First-principles data

Q: What does r²SCAN give for FeCo$_{2}$Ni$_{2}$Pt (#38) (Amm2 ordered phase, 71% dissimilar pairs)?
A: The density is 11.42 g/cm³ and the mean distance to the nearest neighbour is 2.489 Å.

Q: What does WC give for MnPtNiSn (#216) (at 4 gigapascals)?
A: The magnetic moment is 1.0 μB per atom.

Q: What does r2SCAN+D3(BJ) give for As$_{4}$Se$_{2}$S$_{3}$ (#15) (remark: doubtful)?
A: The extinction coefficient at 589 nm is 0.896.

Q: What does GGA-PBEsol give for La$_{2}$Bi$_{4}$O$_{8}$BrCl (#139)?
A: The shear modulus (Hill average) is 34.34 GPa, the Young's modulus (Hill average) is 88.37 GPa, the elastic constant C11 is 187.0 GPa, the elastic constant C12 is 49.06 GPa and the elastic constant C13 is 31.24 GPa.

Task: estimate the HSE result for BaCuBiS$_{3}$ (#11) (+1.5% [010] uniaxial strain).
Answer: calculated band gap 1.8 eV

Task: estimate the r2SCAN+D3(BJ) result for RbAlS$_{2}$ (#71).
Answer: electron effective mass 0.35 electron masses

Task: estimate the r²SCAN result for Al$_{8}$AsP$_{3}$Sb$_{4}$ (#5).
Answer: formation energy -0.5 eV per atom

Q: What does r2SCAN+rVV10 give for V$_{5}$MoRu$_{4}$ (#123)?
A: The formation energy is -0.3 eV per atom.

Task: estimate the GFN1-xTB (tight binding) result for Ga4N3P (Cm).
Answer: volume 15 Å³ per atom

Q: What does HSE give for C$_{13}$H$_{11}$Br$_{2}$N$_{2}$Sb (#8) (at 8 gigapascals) (remark: doubtful: the cell isn't fully relaxed)?
A: The volume is 9 Å³ per atom.
As measured, C13H11Br2N2Sb (Cm) at ambient pressure has a volume of 12.23 Å³/atom (120 K, diffraction).

Task: estimate the PET-OMat-S (machine-learned potential) result for Ta2CoMo6 (C2/m).
Answer: shear modulus (Hill average) 82.87 GPa, Young's modulus (Hill average) 220.7 GPa, Poisson's ratio (Hill average) 0.332, longitudinal speed of sound in a polycrystal 5.317 km/s, transverse speed of sound in a polycrystal 2.669 km/s and elastic Debye temperature 355.1 K

Q: What does SevenNet-l3i5 (machine-learned potential) give for ordered Ta$_{0.25}$Nb$_{0.75}$Pt$_{2}$ (#71)?
A: The volume is 17 Å³ per atom.